Computed values

As measured, unstrained Bi2Se2Te (alloy, R-3m) has a band gap of 0.25 eV (ARPES at 10-80 K).
Q: What does evGW0@r²SCAN give for Bi2Se2Te in No. 160 (+1% biaxial strain in the (0001) plane)?
A: The computed Eg^dir is 0.698 eV.

Task: estimate the HSE06+D3 result for C4H5IN2O in No. 2.
Answer: first-shell O bond distance (max.) 1.399 Å

Q: What does MACE-MPA-0 (machine-learned potential) give for Fe8PtPdCo2 in No. 12?
A: The bulk modulus K is 196 GPa.

Q: What does DFT (r2SCAN) give for AlW5Ti6 in No. 71 (+3% uniaxial strain along [100])?
A: The computed band gap Eg is 0.00 eV.

Task: estimate the DFT (PBEsol) result for PtCo3Fe in No. 11 (-1.5% biaxial strain in the (001) plane).
Answer: V/N 11.5 Å³/atom

Task: estimate the SevenNet-l3i5 (machine-learned potential) result for NbTiC in No. 160 (remark: without LO-TO splitting).
Answer: highest phonon wavenumber at q = 0 (without LO–TO splitting) 634 cm^-1

Task: estimate the hybrid DFT (HSE06) result for Sn2Pd2Y in No. 129.
Answer: computed band gap Eg 0.00 eV

Q: What does DFT (PBEsol) give for CrTi3HfC5 in No. 160 (-0.75% biaxial strain in the (0001) plane)?
A: The V/N is 9.9 Å³/atom.

Q: What does hybrid DFT (HSE06) give for InPbGaF6 in P312 (on the lattice of InCdGaF6)?
A: The computed Eg^dir is 4.104 eV and the median ħω of optical transitions is 8.169 eV.

Task: estimate the DFT (LDA) result for C6H6IP in No. 11 (at 2 GPa).
Answer: computed Eg^dir 2.708 eV

Q: What does DFT (PBEsol) give for MnHgNa2Cl6 in No. 146 (no spin)?
A: The computed band gap Eg is 0.00 eV.

Task: estimate the DFT (r2SCAN) result for Pd2Ag3 in R-3m.
Answer: electronic DOS in a window of about ±0.2 eV centered on the Fermi energy 0.404 states/eV per atom

Task: estimate the DFT (r2SCAN) result for Mg4KPAs2 in No. 123.
Answer: bulk modulus K 31 GPa

Task: estimate the MACE-MPA-0 (machine-learned potential) result for Cu3SnO4 in No. 7 (remark: doubtful: it relaxed to a cell whose proportions differ from the given one's by over 8%).
Answer: bulk modulus K 67 GPa

Task: estimate the TM result for cubic V3Si.
Answer: electronic DOS in a window of about ±0.2 eV centered on the Fermi energy 1.505 states/eV per atom

Task: estimate the MACE-MPA-0 (machine-learned potential) result for BeCuGaSe3 in Cc (-0.5% biaxial strain in the (001) plane).
Answer: V/N 20.7 Å³/atom

Q: What does DFT (PBEsol) give for TaRb2FrTe4 in No. 121?
A: The directional harmonic mean hole mass ⟨1/mh*⟩⁻¹ is 0.804 m₀.

Q: What does DFT (PBEsol) give for Sn3VS5Se3 in No. 8?
A: The formation energy from the elements is -0.44 eV/atom.

Q: What does DFT (r2SCAN) give for RhCoTiSi in No. 65?
A: The V/N is 12.6 Å³/atom.

Task: estimate the DFT (PBEsol) result for SnMnLi2Se4 in No. 82.
Answer: me* 0.89 m₀

Task: estimate the r²SCAN-L result for Sn4PbZnN2 in No. 187.
Answer: electronic DOS in a window of about ±0.2 eV centered on the Fermi energy 0.307 states/eV per atom

Task: estimate the DFT (PBEsol) result for NaGaP in C2/m.
Answer: formation energy from the elements -0.38 eV/atom

Q: What does r²SCAN+rVV10 give for NbMnNi2 in I4/mmm?
A: The V/N is 12.6 Å³/atom.

Q: What does DFT (PBEsol) give for Ir2FeIn in No. 225?
A: The second-order elastic constant C12 is 218.0 GPa, the second-order elastic constant C44 is 94.64 GPa, the largest on-site spin moment is 3.158 μ_B and the Poisson's ratio from the Hill-averaged bulk and shear moduli is 0.409.

Task: estimate the B1WC result for C8H6Se2 in No. 14.
Answer: computed Eg^dir 3.510 eV

Q: What does HISS give for AuUSb2 in No. 129 (remark: not the ground state)?
A: The electronic DOS in a window of about ±0.2 eV centered on the Fermi energy is 0.364 states/eV per atom, the near-EF spin polarization is 27.08 % and the largest on-site spin moment is 2.111 μ_B.

Task: estimate the SevenNet-0 (machine-learned potential) result for Cu2Cr2O7 in C2/m (remark: doubtful: it relaxed to a cell whose proportions differ from the given one's by over 8%).
Answer: bulk modulus K 30 GPa

Experimentally, COS (R3m) has a highest zone-centre phonon of 2004 cm⁻¹ (film, 65 K, infrared transmission at normal incidence).
Task: estimate the rev-vdW-DF2 result for COS in No. 160 (at 3 GPa) (remark: without LO-TO splitting).
Answer: highest phonon wavenumber at q = 0 (without LO–TO splitting) 1993 cm^-1

Task: estimate the hybrid DFT (HSE06) result for Ag3BrI2 in Imm2.
Answer: me* 0.22 m₀

Task: estimate the MEAM (force field) result for Ni5Co in No. 10 (+1% biaxial strain in the (100) plane).
Answer: strain-induced change in total energy 2.412 meV atom⁻¹ and average of the two in-plane principal stresses (tension taken as positive) 3.481 GPa

Task: estimate the DFT (PBEsol) result for PtCsF6 in No. 166 (-3% uniaxial strain along [1-100]) (remark: doubtful: this method may have relaxed the cell to another structure than the given one).
Answer: electronic DOS in a window of about ±0.2 eV centered on the Fermi energy 1.621 states/eV per atom, strain-induced change in total energy 1.875 meV atom⁻¹ and uniaxial stress (tension positive) -0.915 GPa

Task: estimate the DFT (PBEsol) result for Hg2Mn2MgTe5 in No. 8 (spins alternating (010) planes).
Answer: computed band gap Eg 0.59 eV